First-principles data

spinel ZFO (Fd-3m); HSE06; volume per atom: 10.8 Å³ per atom [measured: volume 10.74 Å³/atom (diffraction)]
Zr3Pd4 (R-3), (11-20) surface; r2SCAN; E_vac − EF: 3.95 eV
intermetallic Sc4TiCo5 (P4/mmm); r2SCAN; net spin moment: 0.17 Bohr magnetons per atom
bcc strontium; r2SCAN+rVV10; net spin moment: 0.00 Bohr magnetons per atom
Bi3TeS6 (10-2) (P-1); r2SCAN+rVV10; γ_surf: 0.30 J m-2
manganese rhodium arsenide MnRhAs (P-62m), (11-20) surface; r2SCAN; γ_surf: 1.30 J m-2
SrTa2O3(PO4)2 (R-3m); r2SCAN; bulk modulus: 94 GPa
cadmium indium chromium sulfide CdInCrS4 (Imma); r2SCAN; volume per atom: 21.3 Å³ per atom
LiLaO2 (P21/c), (102) surface; r2SCAN; E_vac − E_VBM: 4.37 eV
Zr8Ge7MoO32 (I-4); PBEsol; largest site-resolved magnetic moment: 0.88 Bohr magnetons; magnetization: 0.00 T; energy of the lowest non-ferromagnetic order relative to the ferromagnetic state: -3 meV per magnetic atom
Fe2Ge3O8 (31-1) (C2/m); r2SCAN; γ_surf: 0.86 J m-2
gold zirconium oxide AuZr7O16 (P1); r2SCAN; crystal density: 6.62 g/cm³; signed distance to the hull of all other phases (positive above): 84 meV per atom; atomisation energy per atom: 6.90 eV atom⁻¹
CuAu-ordered GaAs0.5P0.5 (112); r2SCAN; γ_surf: 0.80 J m-2
Ag2CO3 (P21/m); HSE06; net spin moment: 0.00 Bohr magnetons per atom
Sr4Zn3Ge (Pmm2); r2SCAN; crystal density: 4.17 g/cm³; signed distance to the hull of all other phases (positive above): 48 meV per atom; atomisation energy per atom: 2.27 eV atom⁻¹; density of states at the Fermi energy: 0.63 per eV per atom
tetragonal barium yttrium tantalate (100); r2SCAN; γ_surf: 1.24 J m-2